[HISS] tetragonal rubidium potassium manganese fluoride (Rb2KMnF6) (I4/m, no. 87) (remark: doubtful): computed widest gap near the Fermi level = 5.003 eV
[HSE06+D3(BJ)] In3Ga5Se6S2 (Pm), neutral In-on-Ga antisite (site 2 of 5), 32-atom cell: computed widest gap near the Fermi level = 1.582 eV, computed gap between filled and empty levels = 1.582 eV
[DD-RSH-CAM] tetragonal barium strontium manganese oxide (BaSrMnO4) (I4mm, no. 107), aluminum substituting for manganese (Al_Mn), 1 in 4: computed widest gap near the Fermi level = 1.659 eV, computed gap between filled and empty levels = 0.944 eV, net spin moment of the cell = 2 μB, largest spin moment on one atom = 3.015 μB
[MS1] tetragonal cadmium tin zinc telluride (CdSnZn2Te4) (I-4, no. 82): computed widest gap near the Fermi level = 0.442 eV, computed gap between filled and empty levels = 0.442 eV
[mBEEF] Ba6ZrS8 (Fm-3m): computed widest gap near the Fermi level = 2.871 eV, computed gap between filled and empty levels = 2.871 eV
[DFT (r2SCAN)] In2Al4PSb5 (P1): computed widest gap near the Fermi level = 0.725 eV, computed gap between filled and empty levels = 0.725 eV
[hybrid DFT (HSE06)] Bi2S2Se, sheet: computed widest gap near the Fermi level = 1.673 eV, computed gap between filled and empty levels = 1.673 eV
[hybrid DFT (HSE06)] monoclinic magnesium cadmium zinc selenide (MgCd2Zn3Se6) (Cm, no. 8), neutral zinc monovacancy (V_Zn) (site 3 of 3), 36-atom cell: computed widest gap near the Fermi level = 1.852 eV, computed gap between filled and empty levels = 0.000 eV, net spin moment of the cell = 1.989 μB, largest spin moment on one atom = 0.277 μB
[mBJ] NaCl-type gallium mononitride: computed widest gap near the Fermi level = 2.346 eV, computed gap between filled and empty levels = 2.346 eV [measured: GaN (wurtzite, P63mc): band gap = 3.4 eV (at Γ)]
[DFT (PBEsol)] orthorhombic scandium indium gallium nitride (Sc4InGaN6) (Pmm2, no. 25): computed widest gap near the Fermi level = 0.661 eV, computed gap between filled and empty levels = 0.661 eV
[DD-r2SCANH] triclinic ZnAlSiN3 (P1, no. 1), lead substituting for aluminum (Pb_Al), 1 in 6: computed widest gap near the Fermi level = 1.783 eV, computed gap between filled and empty levels = 1.628 eV, net spin moment of the cell = 1 μB, largest spin moment on one atom = 0.191 μB
[hybrid DFT (HSE06)] rhombohedral ScCuO2, arsenic substituting for copper (As_Cu), 1 in 7: computed widest gap near the Fermi level = 1.283 eV, computed gap between filled and empty levels = 1.233 eV, net spin moment of the cell = 2 μB [measured: undoped ScCuO2 (3-layer polytype, R-3m): optical gap = 3.88 eV (powder, UV-vis absorption spectra)]
[DFT (r2SCAN)] trigonal Ba2H3I (P-3m1, no. 164), neutral barium monovacancy (V_Ba), 24-atom cell: computed widest gap near the Fermi level = 3.116 eV, computed gap between filled and empty levels = 3.116 eV
[hybrid DFT (HSE06)] VNICl3, sulfur substituting for chlorine (S_Cl) (site 3 of 3) in a sheet, 5.56% S: computed widest gap near the Fermi level = 1.507 eV, computed gap between filled and empty levels = 1.507 eV, net spin moment of the cell = 1 μB, largest spin moment on one atom = 0.477 μB
[ωB97X] trigonal sodium lithium zinc telluride (NaLiZnTe2) (P3m1, no. 156): computed widest gap near the Fermi level = 6.077 eV, computed gap between filled and empty levels = 6.077 eV
[DD-RSH-CAM] cubic diindium trioxide, strontium substituting for indium (Sr_In) (site 2 of 2), 1 in 16 (remark: doubtful: the run may have ended in a false, metastable or unconverged electronic or spin state): computed widest gap near the Fermi level = 2.426 eV, computed gap between filled and empty levels = 0.000 eV, largest spin moment on one atom = 0.351 μB [measured: undoped In2O3 (Ia-3): band gap = 2.72 eV (single crystal, indirect, optical absorption)]
[LAK] Ba3ZnN2O (P4/mmm): computed widest gap near the Fermi level = 0.748 eV, computed gap between filled and empty levels = 0.748 eV
[ωB97X] orthorhombic MgZn2S2Se (Imm2, no. 44): computed widest gap near the Fermi level = 8.077 eV, computed gap between filled and empty levels = 8.077 eV
[DFT-LDA] Rb2SnAs2 (Ibam), Ga substituting for Sn, 10% Ga (remark: doubtful: the moment doesn't fit the electron count, so bands are partly filled on this k-mesh): computed widest gap near the Fermi level = 0.485 eV, computed gap between filled and empty levels = 0.000 eV
[hybrid DFT (HSE06)] orthorhombic gallium aluminum arsenide (Ga3Al4As7) (Imm2, no. 44), tellurium substituting for arsenic (Te_As) (site 2 of 4), 1 in 14: computed widest gap near the Fermi level = 1.823 eV, computed gap between filled and empty levels = 0.000 eV
[M08-HX] tetragonal Al2TeSe4 (I4/m, no. 87): computed widest gap near the Fermi level = 4.684 eV, computed gap between filled and empty levels = 4.684 eV
[SOGGA11-X] rhombohedral CsClF2 (R-3m, no. 166), neutral fluorine monovacancy (V_F), 32-atom cell: computed widest gap near the Fermi level = 5.599 eV, computed gap between filled and empty levels = 5.599 eV, net spin moment of the cell = 1 μB, largest spin moment on one atom = 0.476 μB
[hybrid DFT (HSE06)] Ruddlesden-Popper K3Zn2F7, calcium substituting for potassium (Ca_K) (12-fold site), 1 in 6: computed widest gap near the Fermi level = 6.022 eV, computed gap between filled and empty levels = 0.000 eV
[PBEsol0] As2S5 (C2/c), Sn substituting for As, 1 in 8 (remark: doubtful): computed widest gap near the Fermi level = 1.848 eV [measured: undoped As2S5 (amorphous): optical gap = 2.2 eV (optical absorption edge)]
[hybrid DFT (HSE06)] BiSeBr, sheet: computed widest gap near the Fermi level = 2.208 eV, computed gap between filled and empty levels = 2.208 eV
[PBE0-1/3] Sr2MnSi2O7 melilite, neutral strontium antisite on the manganese site (Sr_Mn), 48-atom cell: computed widest gap near the Fermi level = 5.586 eV, computed gap between filled and empty levels = 5.586 eV, net spin moment of the cell = 15 μB, largest spin moment on one atom = 4.276 μB
[HISS] rhombohedral MgCd6S3Te4 (R3m, no. 160), neutral tellurium monovacancy (V_Te) (site 3 of 4), 42-atom cell: computed widest gap near the Fermi level = 1.025 eV, computed gap between filled and empty levels = 1.025 eV
[optB88-vdW] orthorhombic ZnP2O4H4 (Pmma, no. 51), chlorine substituting for oxygen (Cl_O) (2-fold site), 1 in 16: computed widest gap near the Fermi level = 2.497 eV, computed gap between filled and empty levels = 0.634 eV
[r2SCAN50] tetragonal manganese zinc chromium sulfide (MnZnCr4S8) (I-4m2, no. 119), titanium substituting for chromium (Ti_Cr), 1 in 8 (remark: doubtful): computed widest gap near the Fermi level = 4.824 eV
[GW (G0W0 from r2SCAN)] hexagonal YGaO3 (P63cm, no. 185), phosphorus substituting for oxygen (P_O) (site 3 of 4), 1 in 18: computed widest gap near the Fermi level = 2.020 eV, computed gap between filled and empty levels = 2.020 eV
[CAM-B3LYP] K2CuBr3 (Pnma), I substituting for Br (site 1 of 3), 1 in 24: computed widest gap near the Fermi level = 6.685 eV, computed gap between filled and empty levels = 6.685 eV
[hybrid DFT (HSE06)] triclinic Al7P4As3 (P1, no. 1), neutral phosphorus monovacancy (V_P) (site 2 of 2), 28-atom cell: computed widest gap near the Fermi level = 0.761 eV, computed gap between filled and empty levels = 0.430 eV, net spin moment of the cell = 1 μB, largest spin moment on one atom = 0.050 μB